{"formula": "Na3As-type sodium antimonide", "case": "geometry from r2SCAN plus rVV10 nonlocal correlation", "xc": "r2SCANh", "calculated energy band gap [eV]": 1.37, "experimental value": "band gap 1.1 eV (hexagonal, n-type photocathode)"}
{"formula": "cyanospinel potassium tetracyanocadmate", "xc": "vdW-DF-cx", "unit-cell edge length a [Å]": 12.895, "experimental value": "a = 12.866 Å (cubic)"}
{"formula": "B2 zirconium cobalt", "sg": "#221", "xc": "PET-OMat (a learned potential that was trained on PBE), at its own relaxed structure and not DFT's", "V/N [Å^3/atom]": 16.3, "experimental value": "volume 16.29 Å³/atom (diffraction)"}
{"formula": "thallous sulfide", "sg": "#146", "xc": "DFT (PBEsol)", "unit-cell edge length a [Å]": 12.138, "c-axis length [Å]": 17.950, "experimental value": "a = 12.12, c = 18.175 Å (carlinite)"}
{"formula": "KBOC", "sg": "#160", "xc": "revTPSS", "ΔHf [eV per atom]": -2.37}
{"formula": "CaPtO3", "sg": "Cmcm", "xc": "r2SCAN meta-GGA", "unit-cell edge length a [Å]": 3.142, "cell parameter along the b axis [Å]": 9.892, "c-axis length [Å]": 7.350, "experimental value": "a = 3.126, b = 9.92, c = 7.351 Å (on the paper's own axes)"}
{"formula": "ytterbium monotelluride", "sg": "#225", "xc": "r2SCAN+D3", "zone-center transverse-optic mode frequency ωTO [cm-1]": 123, "experimental value": "zone-centre TO phonon 98 cm⁻¹ (IR)"}
{"formula": "Ca4LaO(BO3)3", "sg": "Cm", "xc": "r2SCAN+D4", "incompressibility [GPa]": 104}
{"formula": "CrNaSi₂O₆", "sg": "#15", "xc": "DFT (PBEsol)", "isotropic modulus of rigidity [GPa]": 71.9, "tensile modulus (isotropic) [GPa]": 180, "isotropic Poisson's ratio": 0.256, "elastic stiffness constant C11 [GPa]": 218, "elastic stiffness constant C12 [GPa]": 91.6, "elastic stiffness constant C13 [GPa]": 60.0}
{"formula": "AuYGe", "sg": "#186", "xc": "optB86b-vdW", "unit-cell edge length a [Å]": 4.441, "c-axis length [Å]": 7.270, "experimental value": "a = 4.41, c = 7.309 Å (diffraction)"}
{"formula": "Ba2YInTe5", "sg": "Cmc21", "xc": "r2SCAN meta-GGA", "cohesive energy E_coh [eV per atom]": 4.01}
{"formula": "CaIrO3", "sg": "Cmcm", "xc": "MS2", "V/N [Å^3/atom]": 11.3, "experimental value": "volume 11.34 Å³/atom (298 K, diffraction)"}
{"formula": "MnP-type iridium monosilicide", "xc": "OFR2", "unit-cell edge length a [Å]": 5.510, "cell parameter along the b axis [Å]": 3.299, "c-axis length [Å]": 6.207, "experimental value": "a = 5.546 Å (powder, on the paper's own axes)"}
{"formula": "BaPdI₄O₁₂", "sg": "#1", "xc": "r2SCAN0", "V/N [Å^3/atom]": 16.7, "experimental value": "volume 16.60 Å³/atom (293 K, diffraction)"}
{"formula": "gallium(III) arsenide", "case": "at the r2SCAN geometry", "xc": "DD-r2SCANH with spin-orbit coupling", "calculated energy band gap [eV]": 1.26, "experimental value": "band gap 1.43 eV (bulk)"}
{"formula": "B19 TiPd", "sg": "Pmma", "xc": "MS2", "m_spin(Ti) [μB]": 0.00}
{"formula": "orthorhombic dysprosium orthoferrite", "xc": "r2SCAN+U, with HSE06's ε∞", "ε(0)": 23.5, "experimental value": "static permittivity 24.2 (along b, 2 K, LCR meter at 27 kHz)"}
{"formula": "phenakite-type lithium tetrafluoroberyllate", "xc": "r2SCAN+rVV10", "cohesive energy E_coh [eV per atom]": 4.87}
{"formula": "antifluorite potassium selenide", "sg": "#225", "xc": "LAK", "V/N [Å^3/atom]": 37.5, "experimental value": "volume 37.69 Å³/atom (diffraction)"}
{"formula": "fluorite-type strontium chloride", "xc": "revTPSS", "elastic stiffness constant C33 [GPa]": 69.4, "elastic stiffness constant C44 [GPa]": 10.0, "elastic stiffness constant C66 [GPa]": 10.0, "experimental value": "C44 9.72 GPa"}
{"formula": "KZn4(BO3)3", "sg": "P2/c", "xc": "DFT (PBEsol)", "calculated minimum direct band gap [eV]": 2.93}
{"formula": "rock-salt calcium selenide", "xc": "r2SCAN+D4", "zone-center transverse-optic mode frequency ωTO [cm-1]": 183, "experimental value": "zone-centre TO phonon 168 cm⁻¹"}
{"formula": "chalcopyrite copper iron sulfide", "xc": "vdW-DF3-opt2", "unit-cell edge length a [Å]": 5.221, "c-axis length [Å]": 10.266, "experimental value": "a = 5.28, c = 10.409 Å (tetragonal)"}
{"formula": "rutile ruthenium oxide", "xc": "DFT (PBEsol)", "V/N [Å^3/atom]": 10.3, "experimental value": "volume 10.46 Å³/atom (diffraction)"}